DFT results

[DFT-HSE06] PbZn₃S₂Te₂ (space group R3m, rhombohedral), at the lattice parameters of CdZn₃S₂Te₂: computed band gap = 1.26 eV
[DFT-r2SCAN] Sn₆STe₅ (space group P3̄m1, trigonal): lattice constant a = 4.440 Å, lattice constant c = 21.72 Å, density = 6.189 g/cm³, mean distance to the nearest neighbour = 3.121 Å, shortest distance from Te to its first shell of neighbours = 3.171 Å, longest distance from Te to its first shell of neighbours = 3.178 Å
[DFT-r2SCAN] Ag₂CdGeSeTe₃ (space group Cm, monoclinic): lattice constant a = 8.777 Å, lattice constant b = 8.893 Å, lattice constant c = 7.630 Å, density = 5.833 g/cm³, mean distance to the nearest neighbour = 2.585 Å, β of the conventional cell = 124.5 °
[DFT-PBEsol] Ga₂PN (space group P4/mmm, tetragonal), +2.4% biaxial (001) strain at constant perpendicular cell length (remark: without LO-TO splitting): top optical phonon = 390 cm-1
[r²SCAN+D3(BJ)] NiO2 (space group P63mc), +1.5% biaxial strain in the (0001) plane, other dimensions held: energy relative to the unstrained cell = 6.387 meV/atom, mean in-plane stress, positive in tension = 6.791 GPa
[DSH+SOC] Rb2Hg2TeSe (space group C2/m): computed band gap = 3.14 eV
[DFT-r2SCAN] ordered Sn₀.₅SiGe₁.₅N₄ (space group Pm, monoclinic): mean electronic relative permittivity = 4.668, long-wavelength refractive index (mean over directions) = 2.161
[LAK] VWCN (space group Pmn2₁, orthorhombic) (remark: doubtful: it includes the strain energy of another functional's geometry): energy of formation = -0.61 eV/atom
[DFT-PBEsol] KRhS₂ (space group P3̄m1, trigonal) (remark: doubtful): static permittivity = 11.8
[PET-OMat-S (machine-learned potential)] LiBa2NS (space group P4/mmm): volume = 24.7 Å³/atom
[HISS+SOC] LaYCN₂O₂ (space group P3m1, trigonal), under an applied pressure of 20 GPa: computed band gap = 5.74 eV
[DFT-r2SCAN] K₂LaTlI₆ (space group R3, rhombohedral): static permittivity = 7.7
[PET-OMat-S+D3(BJ) (machine-learned potential)] zircon-type ZrSiO₄, biaxially strained by -1% in the (110) plane: mean lattice thermal conductivity at 300 K = 20.50 W/(m K), lattice thermal conductivity across the c axis at 300 K = 18.85 W/(m K), lattice thermal conductivity along the c axis at 300 K = 23.81 W/(m K), mean lattice thermal conductivity at 300 K with a single isotope of each element = 20.93 W/(m K); vs experiment: unstrained ZrSiO4 (zircon, I41/amd): thermal conductivity 5.7 W/(m K) (293 K), thermal conductivity 0.0401 W/(cm K) (single crystal, in the basal plane, 318.7 K, natural crystal with some impurity), thermal conductivity 4.05 W/(m K) (single crystal, along c, 311 K, natural mineral, high vacuum apparatus)
[DFT-r2SCAN] CoNiCd₂ (space group P4/mmm, tetragonal): density of states within about 0.2 eV of the Fermi level = 0.437 states/eV per atom, mean Fermi velocity = 5.181 10⁵ m/s, spin polarisation near the Fermi level = -7.21 %, largest spin moment on one atom = 1.806 μB
[r²SCAN+D3(BJ)] Hf2SnS3Se3 (space group P3m1), +3% biaxial strain in the (0001) plane: lowest optical phonon at the zone centre (negative if imaginary) = 17.91 cm⁻¹
[DFT-r2SCAN] YRh₂B₂ (space group Fddd, orthorhombic): density of states within about 0.2 eV of the Fermi level = 0.395 states/eV per atom
[SevenNet-l3i5 (machine-learned potential)] Rb2InGaS4 (space group P2/m): volume = 24.6 Å³/atom
[DFT-r2SCAN] B2 VRu (space group Pm-3m), +4.5% uniaxial strain along [111]: lattice constant a = 3.004 Å, density = 9.330 g/cm³, mean distance to the nearest neighbour = 2.567 Å, shortest distance from Ru to its first shell of neighbours = 2.567 Å, longest distance from Ru to its first shell of neighbours = 2.703 Å, mean transverse strain = -1.399 %; vs experiment: unstrained VRu (Pm-3m): a = 2.99 Å (diffraction)
[DFT-PBEsol] BaPdZn₂ (space group R3̄m, rhombohedral), biaxially strained by +1.2% in the (0001) plane (remark: without LO-TO splitting): top optical phonon = 172 cm-1
[DFT-r2SCAN] Ca₂PdCuP₂ (space group P6̄m2, hexagonal) (remark: doubtful: the k-mesh, or the interpolation on it, may be too coarse): resistivity from phonons at 300 K (along c) = 5298 μΩ cm
[r²SCAN+rVV10] Zr₂NiGe (space group P2₁/m, monoclinic): volume = 17.8 Å³/atom
[DFT-PBEsol] BAl2PAs2 (space group I-4m2): volume = 18.9 Å³/atom
[DFT-r2SCAN] BeO (space group P4₂/mnm, tetragonal), biaxially strained by +2.4% in the (001) plane: lattice constant a = 4.723 Å, lattice constant c = 2.659 Å, density = 2.801 g/cm³, mean distance to the nearest neighbour = 1.624 Å, shortest distance from O to its first shell of neighbours = 1.624 Å, longest distance from O to its first shell of neighbours = 1.703 Å; vs experiment: unstrained BeO (β, P42/mnm): a = 4.75, c = 2.74 Å; unstrained BeO (β, tetragonal, P42/mnm): density 2.69 g/cm³ (theoretical density, high-temperature phase)
[DFT-r2SCAN] Si₂CN₄ (space group Aea2, orthorhombic): volume = 13.2 Å³/atom
[optB88-vdW] ordered Mo₀.₅W₀.₅Rh₂Cu (space group Cmmm, orthorhombic): energy of formation = -0.14 eV/atom
[DFT-PBEsol] WRh (space group Pmma, orthorhombic), biaxially strained by +2.4% in the (010) plane (remark: without LO-TO splitting): top optical phonon = 194 cm-1
[DFT-r2SCAN] BaLaGa4 (space group P6/mmm): density of states within about 0.2 eV of the Fermi level = 0.418 states/eV per atom, Drude plasma energy (mean over directions) = 2.455 eV, Drude plasma energy (in the basal plane) = 2.978 eV, Drude plasma energy (along c) = 0.587 eV, resistivity times mean free path, ρλ (mean over directions) = 40.08 10⁻¹⁶ Ω m², resistivity times mean free path, ρλ (in the basal plane) = 27.34 10⁻¹⁶ Ω m²
[DFT-r2SCAN] MgNi₂Ga (space group P4/mmm, tetragonal): density of states within about 0.2 eV of the Fermi level = 0.532 states/eV per atom, mean Fermi velocity = 4.760 10⁵ m/s, shear modulus (Hill average) = 56.15 GPa, Young's modulus (Hill average) = 148.0 GPa, elastic constant C11 = 212.4 GPa, elastic constant C12 = 74.83 GPa
[r²SCANh] CaCuN (space group P4₂/mmc, tetragonal): computed band gap = 1.23 eV
[DFT (LDA)] CoGa (space group R3̄m, rhombohedral): computed band gap = 0.00 eV
[SCAN] In6P4SbAs (space group Cm) (remark: doubtful: it includes the strain energy of another functional's geometry): energy of formation = -0.27 eV/atom
[r²SCAN+SOC] Mo₃Te₂SSe₃ (space group Cm, monoclinic) (remark: doubtful): mean electron mass = 0.62 m_e